First-principles data

compound & space group & system & functional & result & experimental value \\
\hline
(100)-oriented silver thioarsenate surface & #31 & film 3.9 angstroms in thickness & BLYP+D3 & electron affinity 3.49 eV & - \\
strontium thioaluminate & #97 & - & HSE12 & calculated band gap 5.29 eV & - \\
(11-20)-oriented HfNb2WN4 surface & #187 & film 5.9 angstroms in thickness & DFT (r2SCAN) & surface energy 2.26 J/m² & - \\
germanium monosulfide & #186 & 2D sheet, 3L & hybrid DFT (HSE06) & calculated smallest direct gap 1.207 eV & bulk GeS (Pnma): smallest direct gap = 1.59 eV (single crystal, 295 K, photoreflectance) \\